Simulation summary

Task: estimate the r2SCAN result for rhombohedral NaSn₂As₂ (#166).
Answer: cell volume per atom 26 Å³/atom
In experiments on NaSn2As2 (R-3m), the volume is 25.55 Å³/atom (diffraction).

Q: What does MACE-MPA-0 (machine-learned potential) give for Ca2In (Cmcm) (remark: doubtful: it relaxed to a cell whose proportions differ from the given one's by over 8%)?
A: The cell volume per atom is 32 Å³/atom.
As measured, Ca2In (Pnma) has a volume of 32.53 Å³/atom (diffraction).

Q: What does PBEsol give for rock-salt ZnS (Fm-3m) (started as rocksalt)?
A: The cell volume per atom is 16 Å³/atom.
As measured, ZnS (8-layer polytype, P63mc) has a volume of 19.71 Å³/atom (diffraction).

Task: estimate the r2SCAN result for tetragonal Cr₂N (#141).
Answer: cell volume per atom 9 Å³/atom
In the lab, Cr2N (P-31m) shows a volume of 9.97 Å³/atom (diffraction).

Task: estimate the MACE-MPA-0 (machine-learned potential) result for rhombohedral AlBSb₂ (#160) (biaxial ε_∥ = +1.5%, (101̄0) plane).
Answer: cell volume per atom 24 Å³/atom

Q: What does vdW-DF-C09 give for rhombohedral ScGeSbSe₄ (#160)?
A: The cell volume per atom is 25 Å³/atom.

Task: estimate the PET-OMat-S (machine-learned potential) result for MnPt3Ni4 (P4/mmm) (+0.5% biaxial strain in the (001) plane) (remark: not the ground state).
Answer: cell volume per atom 13 Å³/atom

Q: What does PBEsol give for orthorhombic GeMgSe₂ (#36)?
A: The cell volume per atom is 25 Å³/atom.

Task: estimate the r2SCAN+D3(BJ) result for NbW3Se6Te2 (P-6m2) (-1.6% uniaxial strain along [1-100]).
Answer: cell volume per atom 22 Å³/atom

Task: estimate the r2SCAN result for tetragonal AgCo₃Al₄ (#123).
Answer: cell volume per atom 12 Å³/atom

Q: What does EAM (force field) give for Co3PdNi4 (C2/m) (+1% biaxial strain in the (100) plane)?
A: The cell volume per atom is 12 Å³/atom.

Task: estimate the HSE06 result for hexagonal Ta₄SnC₂As (#187) (biaxial ε_∥ = +0.8%, (0001) plane).
Answer: cell volume per atom 15 Å³/atom